Compound  Space group  Case  Method  Result  expt.
TiMoHf2N4  I4/mmm  -  PET-OMat-S (machine-learned potential)  lowest q = 0 optical phonon frequency ν_opt (minus sign if imaginary) -178.9 cm-1  -
B1 table salt  -  -  DFT (LDA)  electron band mass 0.37 m₀  -
antifluorite Na2Se  Fm-3m  +1.5% uniaxial strain along [001]  rSCAN  mean atomic volume 26.2 Å³/atom  unstrained Na2Se (Fm-3m): volume 26.31 Å³/atom (diffraction)
NaCl-type sodium hydride  -  -  MS2  mean atomic volume 13.5 Å³/atom  volume 14.53 Å³/atom (diffraction)